Simulation summary

Q: What does LDA give for ilmenite-type cadmium metastannate?
A: The computed E_g^dir is 1.125 eV.
As measured, it has a band gap of 3.07 eV (ilmenite).

Q: What does PET-OMAD-S (machine-learned potential) give for C2TaW [P4/mmm, tetragonal] ((001)-plane biaxial strain: +1.5%)?
A: The strain energy is 10.55 meV atom⁻¹ and the average of the two in-plane principal stresses (tension taken as positive) is 10.33 GPa.

Q: What does PBEsol give for NiFe [C2/m]?
A: The atomic volume is 10.8 Å3/atom.
Measurements on NiFe (P4/mmm) find a volume of 11.49 Å³/atom (diffraction).

Q: What does PBE give for GeO6Si2 [C2, monoclinic] ((010)-plane biaxial strain: +3.6%)?
A: The strain energy is 10.40 meV atom⁻¹ and the average of the two in-plane principal stresses (tension taken as positive) is 3.494 GPa.

Q: What does AM05 give for Ge2SbGaTe5 [P3m1] (+2.4% uniaxial strain along [0001])?
A: The density of electronic states g(E) within roughly 0.2 eV on either side of the Fermi level is 0.317 states/eV per atom.

Q: What does MEAM (force field) give for B2 CoFe [Pm-3m, cubic] (under an applied pressure of 12 GPa) (remark: without LO-TO splitting)?
A: The maximum zone-center phonon frequency (no LO-TO splitting) is 314 cm⁻¹.

Task: estimate the PBE result for AlGaP2 [R3m, rhombohedral].
Answer: lowest q = 0 optical phonon frequency ν_opt (minus sign if imaginary) 95.40 cm⁻¹

Task: estimate the PBE result for O8RuTiW2 [Pm, monoclinic].
Answer: shortest bond length from W to its first coordination sphere 1.854 Å and longest center-to-vertex distance in the W coordination polyhedron 2.081 Å

Task: estimate the PBE result for BaSrRhO4 [I4mm] (remark: doubtful).
Answer: maximum local spin moment 0.649 μB

Task: estimate the PBE result for GeSiW [Cm, monoclinic] ((001)-plane biaxial strain: -1%).
Answer: longest center-to-vertex distance in the W coordination polyhedron 2.787 Å and ε_zz (z normal to the (001) plane) 0.428 %

Q: What does r2SCAN give for C2Co3Mg2Ni3 [Pmmm, orthorhombic]?
A: The a is 3.709 Å, the b-axis lattice constant is 3.803 Å, the lattice constant c is 7.521 Å, the density is 6.659 g/cm^3 and the average distance from each atom to its closest neighbor is 2.024 Å.

Q: What does PBEsol give for Al2BaHfO6 [P4/mmm, tetragonal]?
A: The density is 7.485 g/cm^3, the average distance from each atom to its closest neighbor is 1.990 Å, the a is 3.730 Å, the lattice constant c is 7.427 Å and the average Hf-site bond length (12 nearest neighbors) is 2.503 Å.